DFT results

Compound, Symmetry, System, Method, Remark, Result, expt.
galena (PbS), -, "+4.5% strain along the [110] axis, no transverse cell relaxation", PBE, doubtful, "relative permittivity ε_r (electronic contribution, averaged over directions) 14.83; zero-frequency electronic refractive index (directional average) 3.851", "unstrained PbS (Fm-3m): refractive index 3.91; unstrained PbS (NaCl type, Fm-3m): electronic permittivity 17.2 (300 K)"
CsLuSn₂O₆, I4̄2m, -, PBE, -, electron effective mass m* 0.15 m0, -
Ga4NPAs2, Pmm2, -, LDA, doubtful, density of states N(E) averaged over approximately E_F ± 0.2 eV 0.205 states/eV per atom, -
ordered HgS₀.₂₅Se₀.₂₅Te₀.₅, Pmm2, -, PBE, -, atomic volume 26.1 Å³ per atom, -
ordered SrZn₂.₅Cd₂.₅, P6̄m2, -, PBE, -, density of states N(E) averaged over approximately E_F ± 0.4 eV 0.422 states/eV per atom, -
ordered CdS₀.₁Se₀.₈Te₀.₁, Cm, -, PBEsol, -, atomic volume 28.4 Å³ per atom, -
Mn9InGa2, P-62m, +2% biaxial strain in the (0001) plane, PBEsol, doubtful, lattice constant a 4.595 Å; cell parameter along the c axis 7.967 Å; density 8.532 g/cm3; average nearest-neighbor distance ⟨d_NN⟩ 2.450 Å; minimum distance from In to its nearest neighbors 2.653 Å; longest In–neighbour distance in the first coordination sphere 2.653 Å, -
VO2, Fm-3m, -, LDA, -, atomic volume 8.4 Å³ per atom, VO2 (P21/c): volume 9.79 Å³/atom (diffraction)
RuCo₂NiSi₈, C2/m, -, PET-OMat-S (machine-learned potential), without LO-TO splitting, ω_max(Γ) 364 cm⁻¹, -
Li₂Nb₄O₁₁, C2/m, pressure: 12 GPa, PBE+D3(BJ), -, atomic volume 11.4 Å³ per atom, -
LiZnAlF₆, P312, -, r²SCAN+D3(BJ), doubtful: it includes the strain energy of another functional's geometry, E_f -3.27 eV/atom, -
W₇CrN₈, P3m1, -, PBEsol, -, atomic volume 9.8 Å³ per atom, -
CoCuNi, P3m1, -, MACE-MPA-0 (machine-learned potential), without LO-TO splitting, ω_max(Γ) 245 cm⁻¹, -
demicheleite-(Cl) (BiSCl), -, pressure: 6 GPa, PET-MAD-S 1.6+D3(BJ) (machine-learned potential), -, atomic volume 22.3 Å³ per atom, BiSCl (Pnma) at ambient pressure: volume 25.33 Å³/atom (diffraction)
BeZnS2, R-3m, -, PBE, -, calculated smallest direct gap 0.540 eV, -
VSe₂, -, 2D sheet, PBE, -, ionization energy 5.60 eV, -
TiVWGe₆, P2, [010] axis strained uniaxially by +2.4%, MACE-MPA-0 (machine-learned potential), -, E(ε) − E(0) 7.413 meV/atom; uniaxial tensile stress (negative in compression) 6.373 GPa, -
HfTi3Se8, Cmmm, -, MACE-MPA-0 (machine-learned potential), -, E_f -0.78 eV/atom, -
ordered ZnS₀.₅Se₀.₅, P6₃mc, "(0001) biaxial strain, ε = +3%", Stillinger-Weber (force field), -, "E(ε) − E(0) 15.50 meV/atom; average in-plane normal stress (+ tensile, − compressive) 3.831 GPa", -
Zr₂Si₃C₃Sn₂, R3m, -, PBE, -, density 5.137 g/cm3; average nearest-neighbor distance ⟨d_NN⟩ 2.139 Å; lattice constant a 3.307 Å; cell parameter along the c axis 55.30 Å; mean first-shell distance ⟨R⟩ for the Zr site 2.814 Å, -
Ta₂SnTiO₈, I4̄2m, -, MACE-MPA-0+D3(BJ) (machine-learned potential), without LO-TO splitting, ω_max(Γ) 760 cm⁻¹, -
In₄SbBi₃, P4mm, -, PBE, -, total energy with respect to the I4mm-ordered phase -0.795 meV/atom, -
Hf₃Nb₂CN₄, R3̄m, +5.4% [11̄00]/[0001] shear strain, PBEsol, -, density of states N(E) averaged over approximately E_F ± 0.2 eV 0.340 states/eV per atom; E(ε) − E(0) 22.51 meV/atom; shear component of the stress tensor 12.06 GPa, -
AuMn₂FeO₄, Pmmm, -, MACE-MPA-0 (machine-learned potential), -, bulk elastic modulus 141 GPa, -